Simulation summary

HSE06@PBE gives trigonal rubidium hexafluorohafnate(IV) (space group P-3m1) a calculated electronic band gap of 9.28 eV.
In experiments on WSSe (P3m1), the optical gap is 1.9 eV (film, 1 layer, 0 K, photoluminescence). optB88-vdW predicts that trigonal WSSe (space group P-3m1) ((0001)-plane biaxial strain: -2.4%) has a calculated electronic band gap of 0.76 eV.
B3PW91 gives Al3PAsSb (space group P3m1) a calculated electronic band gap of 1.56 eV.
HSE03 predicts that tetragonal B2SbN (space group P-4m2) has a calculated electronic band gap of 0.00 eV.
DFT-HSE06 predicts that a freestanding sheet of ScSbSeTe2 (biaxial strain ε∥ = +1%) has a calculated electronic band gap of 1.47 eV.
DFT-HSE06 gives HfTiSe4 (space group P21/m) (P21/m order with 25% unlike pairs) a calculated electronic band gap of 1.16 eV.
Measurements on unstrained SiO2 (P42/mnm) find an optical gap of 8.75 eV (single crystal, 290 K, optical absorption threshold). HSE06@PBE predicts that stishovite (silicon(IV) oxide) (under +2.4% shear between [001] and [100]) has a calculated electronic band gap of 7.14 eV.
In experiments on BN (P63/mmc), the band gap is 5.96 eV (hexagonal, quasi-direct). DFT-HSE06 gives h-boron nitride (space group P6_3/mmc) (relaxed from P63/mmc) a calculated electronic band gap of 4.78 eV.
DFT-PBE predicts that rhombohedral HfZrC2 (space group R-3m) (external pressure of 2.5 GPa) has a calculated electronic band gap of 0.00 eV.
DFT-PBEsol gives tetragonal InAl7 (space group P4/mmm) a calculated electronic band gap of 0.00 eV.
RPBE gives tetragonal Ca2ZrMnBi4 (space group P-4m2) a calculated electronic band gap of 0.00 eV.
DFT-r2SCAN gives orthorhombic HfV4N5 (space group Immm) a calculated electronic band gap of 0.00 eV.